First-principles data

With DFT-HSE06, we obtain for tetragonal Bi2TbO4Cl (P4/mmm) (remark: 4f levels left out) a computed minimum direct band gap of 2.73 eV and a bandgap calculated with spin–orbit coupling (SOC) of 2.21 eV. With r²SCAN+rVV10, we obtain for the (100) face of tetragonal Sn4LiSe5 (I4/m) a surface energy per unit area of 0.38 J m⁻². With DFT-r2SCAN, we obtain for interstitial C in CoNi2 (Immm) a binding energy of a single interstitial C atom of -1.24 eV, a volume change on inserting one C atom of 7.1 Å^3 and a difference in total cell magnetic moment (with minus without one interstitial C atom) of -1.76 μ_B. Calculations on Tm3NiAl3Si2 (P-62m) with r²SCAN+rVV10 yield a ρ of 7.26 g cm⁻³, a decomposition energy ΔEd (compound minus competing phases) of -42 meV per atom and a DOS at EF of 0.36 per eV per atom. Calculations on the (111) face of cubic Pb2CoLa6 (Fm-3m) with DFT-r2SCAN yield a ΔE_H* (r2SCAN) of -0.87 eV, a ΔE_S* (r2SCAN) of -3.32 eV and a r²SCAN adsorption energy difference ΔE_H* − ΔE_S* of 2.45 eV. With r²SCAN+rVV10, we obtain for the (01-15) face of rhombohedral Cu3RhMg2 (R-3m) a vacuum work function of 4.24 eV. With DFT-r2SCAN, we obtain for the (110) surface of Cu3VSe2S2 (Cmm2) (remark: may be polar) a surface energy per unit area of 0.67 J m⁻². Calculations on tetragonal Mn2CeGe4O12 (P4/nbm) with DFT-r2SCAN (remark: the magnetic order is undecided) yield a magnetization M of 0.53 μ_B/atom. With DFT-r2SCAN, we obtain for triclinic Mo7CuBa24O48 (P1) an E_form of -2.69 eV/atom. Calculations on Bi3SbTe6 (P21/m) with r²SCAN+D4 yield an E_form of -0.19 eV/atom. Calculations on the (100) face of monoclinic Hf4BaN6 (C2/m) with DFT-r2SCAN yield a surface energy per unit area of 0.58 J m⁻². With DFT-r2SCAN, we obtain for the (111) face of monoclinic Al5Ir3 (C2/c) a vacuum work function of 4.25 eV. With DFT-HSE06, we obtain for tetragonal lead tellurite a computed minimum direct band gap of 4.05 eV. With DFT-r2SCAN, we obtain for triclinic Al7Gd8SbO24 (P-1) a bulk modulus B of 192 GPa. With DFT-r2SCAN, we obtain for the (001) face of monoclinic Al4CoFe2 (C2/m) a r2SCAN energy change on adsorption of NH3 without dissociation of -1.12 eV. With DFT-HSE06, we obtain for trigonal TiCaTeO6 (P312) a computed Eg of 4.39 eV. With the study of doping limits (r²SCAN, against HSE06's band edges), we obtain for hexagonal monosodium phosphoramidate (P63) an n-type doping limit below the conduction band minimum of 2.41 eV and a p-type Fermi-level pinning energy above the valence-band maximum of 2.11 eV. Calculations on the (100) surface of ZrMoMn (Imma) with DFT-r2SCAN yield a surface energy per unit area of 2.37 J m⁻². With DFT-r2SCAN, we obtain for Ruddlesden–Popper Ti3La2K2O10 a mean atomic volume of 13.2 A^3/atom. Calculations on V2N (P42/mnm) with DFT-r2SCAN (remark: the magnetic order is undecided) yield a magnetization M of 0.00 μ_B/atom. Calculations on the (100) surface of Sr2Bi2Se5 (Pnma) with DFT-r2SCAN yield a r2SCAN energy change on adsorption of H2 without dissociation of -0.08 eV. Calculations on La4ZnSe3 (I4/mmm) with r²SCAN+rVV10 yield a bulk modulus B of 67 GPa. Calculations on M-YTaO4 (C2/c) with DD-RSH-CAM with spin-orbit coupling yield a computed Eg of 6.95 eV. Experimentally, it has an optical gap of 5.0 eV (single crystal, absorption edge from Tauc plots of polarized transmittance). Calculations on Bi2ZnTiO6 (Cm) with r²SCAN+rVV10 yield a bulk modulus B of 81 GPa. Calculations on the (21-1) surface of Zn3In2Te6 (C2) with r²SCAN+rVV10 yield a surface energy per unit area of 0.47 J m⁻². Calculations on trigonal Ba3P6O6N8 (P-3) with HSE06 with spin-orbit coupling where it matters, over all directions yield an average electron effective mass of 1.25 m_e. With DFT-r2SCAN, we obtain for orthorhombic PtSc4Te (Pnma) a computed Eg of 0.00 eV. Calculations on monoclinic FeNi15Sr16O48 (Cm) with r²SCAN+U yield a ρ of 5.35 g cm⁻³ and a decomposition energy ΔEd (compound minus competing phases) of 8 meV per atom. Calculations on the (331) surface of ScPd6Cu (Fm-3m) with DFT-r2SCAN yield a surface energy per unit area of 1.65 J m⁻². Calculations on cubic MnCs2Cl6 (Fm-3m) with r²SCAN+U+rVV10 yield a mean atomic volume of 28.6 A^3/atom. Calculations on hexagonal In3Ti13 (P-6m2) with DFT-r2SCAN yield an E_form of -0.12 eV/atom. With r²SCAN+rVV10, we obtain for tetragonal Bi2HgAc (P4/nmm) an average surface energy of the equilibrium crystal shape of 0.59 J m⁻², a largest {hkl} Wulff area fraction of 35 %, a flatness of the Wulff construction of 1, an elongation of the crystal's equilibrium form of 1.13, a sphericity of the equilibrium crystal shape of 0.95 and a 5 nm particle formation energy of -0.490 eV/atom.